Computed values

Formula; Symmetry; System; Theory; Remark; Result; experiment
tetragonal Cu4Ni2Y; I4/mmm, tetragonal; on the lattice of YNi2Zn4; HISS; -; average DOS within approximately ±0.2 eV of the Fermi level 0.329 states/eV per atom; -
tetragonal CoTaGe; P4/nmm, tetragonal; +1.5% uniaxial strain along [001], other dimensions held; DFT (LDA); -; theoretical band gap Eg 0.00 eV; -
orthorhombic dicobalt carbide; Pnnm, orthorhombic; -2.25% biaxial strain in the (001) plane, other dimensions held; DFT (LDA); -; average DOS within approximately ±0.2 eV of the Fermi level 0.856 states/eV per atom; -
MoN2F4; P-1; -; r2SCAN+rVV10; -; largest atomic spin magnetic moment 1.198 μ_B; -
cubic GaNi2Ta; Fm-3m, cubic; on the lattice of HfNi2Ga; DFT-PBEsol; -; "average nearest-neighbour interatomic distance 2.595 Å; ⟨dNN⟩ (Ta site, 8-fold coordination) 2.595 Å"; -
cubic OsSrBaH6; F-43m, cubic; -; DFT (LDA); -; incompressibility 53 GPa; -
triclinic Zr2VSe3S3; P1, triclinic; -; rVV10; -; total magnetic moment per atom 0.11 μB per atom; -
AuBi; Cmcm; -; vdW-DF; -; "average DOS within approximately ±0.2 eV of the Fermi level 0.558 states/eV per atom; average electron speed at the Fermi level 6.562 10⁵ m/s"; -
Ba4Pt2ZnCuSb4; Imm2; -1% uniaxial strain along [001]; DFT-r2SCAN; -; "average DOS within approximately ±0.4 eV of the Fermi level 0.215 states/eV per atom; elastic strain energy 0.815 meV atom⁻¹; stress along the uniaxial loading direction (positive for tension) -0.931 GPa"; -
Al3Ga2PAs4; Imm2; at 1 GPa; DFT-HSE06; -; lowest optical phonon frequency at Γ (imaginary shown as negative) 70.62 cm^-1; -
rhombohedral Pb3SnS8; R-3, rhombohedral; -; DFT-PBEsol; -; Debye temperature derived from elastic moduli 137.8 K; -
cubic Rh7Ti; Fm-3m, cubic; -; DFT-PBEsol; -; lowest optical phonon frequency at Γ (imaginary shown as negative) 123.0 cm^-1; -
marcasite iron ditelluride; Pnnm, orthorhombic; at 4.5 GPa; DFT-r2SCAN; -; average volume per atom 20.3 Å^3/atom; FeTe2 (Pnnm) at ambient pressure: volume 21.44 Å³/atom (diffraction)
Sn3S2Se4; Cm; +1.5% biaxial strain in the (001) plane; rVV10; -; average volume per atom 26.3 Å^3/atom; -
hexagonal AgCu; P-6m2, hexagonal; -; EAM (force field); without LO-TO splitting; highest-frequency Γ mode without LO–TO splitting 213 cm^-1; -
orthorhombic AlAg2Ca2; Immm, orthorhombic; -; DFT-HSE06; -; average volume per atom 24.6 Å^3/atom; -